We ran r²SCAN on neutral antisite Ti on the Mg sublattice (Ti_Mg) in geikielite (magnesium titanate) (40-atom cell) and found that its calculated widest gap near the Fermi level is 3.438 eV and its calculated gap between filled and empty levels is 0.000 eV. In the lab, undoped MgTiO3 (geikielite, R-3) shows a band gap of 3.7 eV.
We ran HSE06 on orthorhombic dicalcium silicide and found that its calculated widest gap near the Fermi level is 0.709 eV and its calculated gap between filled and empty levels is 0.709 eV. In experiments on it, the band gap is 0.9 eV (298 K).
When a neutral Li interstitial (Li_i) in Si3GeO8 in #5 (24-atom cell) is calculated with HSE06, the calculated widest gap near the Fermi level is 3.683 eV, the calculated gap between filled and empty levels is 1.517 eV, the net spin moment of the cell is 1 μB and the largest spin moment on one atom is 0.290 μB.
When GeSiN2O in #8 is calculated with HSE06@PBE, the calculated widest gap near the Fermi level is 5.144 eV and the calculated gap between filled and empty levels is 5.144 eV.
When Zn incorporated on the Mn sublattice (Zn_Mn) in manganese sulfide (MnS) in #119 (1 in 16) is calculated with r²SCAN+rVV10, the calculated widest gap near the Fermi level is 2.145 eV and the calculated gap between filled and empty levels is 2.145 eV.
We ran HSE06@PBE on W3MoS7Se in #156 and found that its calculated widest gap near the Fermi level is 1.099 eV and its calculated gap between filled and empty levels is 1.099 eV.
When Te incorporated on the Cl sublattice (Te_Cl) in antiperovskite Na3OCl (1 in 8) is calculated with LDA, the calculated widest gap near the Fermi level is 2.043 eV and the calculated gap between filled and empty levels is 0.000 eV.
When Si7Ge in #215 is calculated with HSE06, the calculated widest gap near the Fermi level is 0.999 eV and the calculated gap between filled and empty levels is 0.999 eV.
We ran GGA-PBEsol on neutral antisite Se on the Hg sublattice (Se_Hg) in CdHgSSe in #25 (32-atom cell) and found that its calculated widest gap near the Fermi level is 0.214 eV and its calculated gap between filled and empty levels is 0.214 eV.
We ran r²SCAN on In incorporated on the Sn sublattice (In_Sn) in SnGeSTe in #160 (1 in 7) and found that its calculated widest gap near the Fermi level is 0.446 eV and its calculated gap between filled and empty levels is 0.000 eV.
We ran HSE06@PBE on Se substituting for S in galena (PbS) in Fm-3m (1 in 16) and found that its calculated widest gap near the Fermi level is 0.883 eV and its calculated gap between filled and empty levels is 0.883 eV. Experimentally, undoped PbS (Fm-3m) has a band gap of 0.41 eV (direct).
When rutile-type silica is calculated with TPSS, the calculated widest gap near the Fermi level is 5.775 eV and the calculated gap between filled and empty levels is 5.775 eV. In experiments on it, the optical gap is 8.75 eV (single crystal, 290 K, optical absorption threshold).
When Ba incorporated on the Rb sublattice (Ba_Rb) in rubidium auride (RbAu) in #221 (3.7% Ba) is calculated with r²SCAN+D4, the calculated widest gap near the Fermi level is 0.442 eV and the calculated gap between filled and empty levels is 0.000 eV.
When a neutral missing Al atom (v_Al) in Ga3AlO6 (gallium aluminum oxide) in #146 (40-atom cell) is calculated with GGA-PBEsol, the calculated widest gap near the Fermi level is 3.117 eV and the calculated gap between filled and empty levels is 0.000 eV. Experiment gives Al0.5Ga1.5O3 (alloy, monoclinic beta, C2/m) a band gap of 5.15 eV (film, XPS energy loss onset).
When a two-dimensional crystal of HfTiS4 (hafnium titanium sulfide) is calculated with HSE06, the calculated widest gap near the Fermi level is 1.284 eV and the calculated gap between filled and empty levels is 1.284 eV.
We ran HSEsol on a neutral Zn vacancy in ZnSiO3 in Imm2 (30-atom cell) and found that its calculated widest gap near the Fermi level is 3.739 eV, its calculated gap between filled and empty levels is 0.091 eV, its net spin moment of the cell is 2 μB and its largest spin moment on one atom is 0.416 μB.